DFT results

crystal, space group, case, expt., functional, remark, highest optical phonon frequency at Γ [1/cm]
ReO3-type CaF6Zr, -, biaxially strained by +1.6% in the (001) plane, "unstrained CaF6Zr (Fm-3m): highest zone-centre phonon 637 cm⁻¹ (powder, 295 K, micro-Raman)", DFT-r2SCAN, without LO-TO splitting, 611
CsN4RbV2, F-43m, +1% uniaxial deformation along [110], -, DFT-r2SCAN, without LO-TO splitting, 1055